Simulation summary

r2SCAN gives the terbium rhodium germanide TbRh2Ge2 in No. 139 a crystallographic density D$_{x}$ of 9.73 g/cm3, an energy above the lowest-energy combination of other phases of -41 meV/atom and a DOS(E$_{F}$) of 0.49 per eV per atom.
r2SCAN+rVV10 gives La$_{2}$Ti$_{3}$O$_{8}$I$_{2}$ in Pbcn a volume per atom of 16.9 Å^3/atom.
r2SCAN+DMFT at 600 K with U = 6.4 eV and a fixed double counting, paramagnetic gives eta-carbide Mo$_{3}$Mn$_{3}$C (u: 6.4, double counting: fixed, bands: r2scan, kelvin: 600) a paramagnetic DMFT band gap of 0.0 eV, a maximum persistent local moment μ$_{loc}$ (one Cartesian component, paramagnetic DMFT) of 1.04 μ_B and a largest DMFT instantaneous local moment m$_{inst}$ along the spin quantisation axis of 2.35 μ_B.
r2SCAN+U gives LiNi$_{2}$O$_{4}$ in Imma a formation energy per atom of -1.23 eV per atom.
r2SCAN+rVV10 predicts that Ge3Se4 in P212121 has a volume per atom of 26.8 Å^3/atom.
r2SCAN+rVV10 gives Na$_{2}$SiP$_{2}$ in Ibam an incompressibility of 36 GPa.
PBEsol+DMFT at 600 K with a fixed double counting, paramagnetic predicts that Ti$_{3}$PbC in Cmcm has a paramagnetic DMFT band gap of 0.0 eV, a DMFT mass renormalization of 1.20, a linear specific-heat coefficient γ (DMFT, per f.u.) of 8.6 mJ/(mol K²), a largest DMFT instantaneous local moment m$_{inst}$ along the spin quantisation axis of 1.61 μ_B and a maximum persistent local moment μ$_{loc}$ (one Cartesian component, paramagnetic DMFT) of 0.15 μ_B.
r2SCAN gives Cr$_{4}$Al$_{3}$ in I4/mmm a volume per atom of 14.6 Å^3/atom.
r2SCAN predicts that NdTh$_{8}$ in I4/mmm has an incompressibility of 53 GPa.
r2SCAN gives CoAlGe in Pnma an incompressibility of 136 GPa.
HSE06 predicts that GdV$_{2}$O$_{4}$ in Pnma has a total magnetic moment per atom of 0.00 μB/atom.
HSE06 gives tin sesquioxide (Sn$_{2}$O$_{3}$) in P2$_{1}$/c a formation energy per atom of -1.51 eV per atom.
r2SCAN predicts that Pr2IrSi3 in P6/mmm has a crystallographic density D$_{x}$ of 7.30 g/cm3, an energy above the lowest-energy combination of other phases of -25 meV/atom and a DOS(E$_{F}$) of 0.34 per eV per atom.
r2SCAN predicts that the (041) surface of BaAg3F6 in Cmmm (remark: perhaps lowered by a distortion) has a surface formation energy of 0.31 J/m².
r2SCAN predicts that ZrFe$_{4}$As$_{2}$ in Pnnm has a shear modulus of 55 GPa and an elastic modulus (E) of 146 GPa.
AFQMC on cohesion (with the RPA's size correction) gives LiBeSb in P6$_{3}$mc an auxiliary-field QMC cohesive energy E$_{coh}$ of 3.04 eV per atom and a relative correlation contribution to the cohesive energy of 44 %.
derived from diffusion Monte Carlo on cohesion (with LDA's fixed nodes) and from the RPA on formation and cohesion (on r2SCAN's orbitals) gives Mg$_{7}$SiN$_{6}$ in Ibam a cohesive-energy deficit in the random-phase approximation (RPA) of 0.16 eV per atom.
As measured, Cd0.8Zn0.2O (alloy, Fm-3m) has an optical gap of 2.52 eV (film, Optical gap). HSE06 gives Cd$_{4}$ZnO$_{5}$ in R3m a computed band-gap energy of 1.10 eV.
In experiments on BaBr2 (Pnma), the bulk modulus is 38.6 GPa. r2SCAN+rVV10 gives PbCl2-type barium bromide an incompressibility of 31 GPa.
In experiments on Na6(PO4)2·H2O (C2/c), the volume is 11.35 Å³/atom (diffraction). the RPA on the volume (on PBEsol's orbitals) gives Na6(PO4)2·H2O in C2/c a V$_{0}$ (RPA) of 11.31 Å^3/atom.
diffusion Monte Carlo on cohesion (with LDA's fixed nodes) predicts that (NO)(BrF$_{4}$) in I4cm has an E$_{coh}$ (DMC) of 2.31 eV per atom.
r2SCAN predicts that TiIrZn in P$\bar{3}$m1 has a shear modulus of 62 GPa and an elastic modulus (E) of 167 GPa.
r2SCAN gives La5Ir19P12 in P-62m a crystallographic density D$_{x}$ of 13.76 g/cm3, an energy above the lowest-energy combination of other phases of 42 meV/atom, a cohesive energy per atom of 6.28 eV per atom and a DOS(E$_{F}$) of 0.40 per eV per atom.
PET-OMATPES, in a cluster expansion on structures that the potential relaxed and DFT didn't gives Ti$_{10}$Sn$_{3}$Sb$_{3}$ in P$\bar{6}$2m (pair: Sb Sn) (remark: not scaled to DFT) a proportion of anti-site defects at 1000 K (MLIP-based CE, DFT-scaled) of 50 % and an energy of ordering from an MLFF-trained cluster expansion scaled to density functional theory of 0.0 meV/atom.